hcp Au in P63/mmc by r2SCAN+rVV10 → volume 17.4 Å³ per atom [experiment: volume 17.77 Å³/atom (diffraction)]
Cd2AsI in #187, under 1 GPa by DFT-PBEsol → volume 25.6 Å³ per atom
Sr4ScMn2O9 in #42 by PBE+U → volume 13.9 Å³ per atom
GeSn3O8 in #115 by SevenNet-0 (machine-learned potential) → volume 13.4 Å³ per atom
Mg4HfSiO8 in #12 by MACE-MPA-0 (machine-learned potential) → volume 11.0 Å³ per atom
NiMn in #38, under 10 GPa by DFT-PBEsol → volume 10.2 Å³ per atom [experiment: NiMn (P4/mmm) at ambient pressure: volume 11.89 Å³/atom (diffraction)]
wurtzite SiGe in #186 by DFT-PBE → volume 21.9 Å³ per atom
MoNbAl4 in P2 by DFT-PBE → volume 16.2 Å³ per atom
CSi7 in R3m by MACE-MPA-0 (machine-learned potential) → volume 18.0 Å³ per atom
K2As2SnS6 in #147, +1.5% strain applied along the [11-20] axis by PET-OMat-S (machine-learned potential) → volume 27.0 Å³ per atom [experiment: unstrained K2As2SnS6 (P-3): volume 25.59 Å³/atom (293 K, diffraction)]
Ba2CuTe3 in #174 by DFT-PBEsol → volume 46.9 Å³ per atom
HfTiSe4 in #65, +3% strain applied along the [100] axis by DFT (LDA) → volume 23.7 Å³ per atom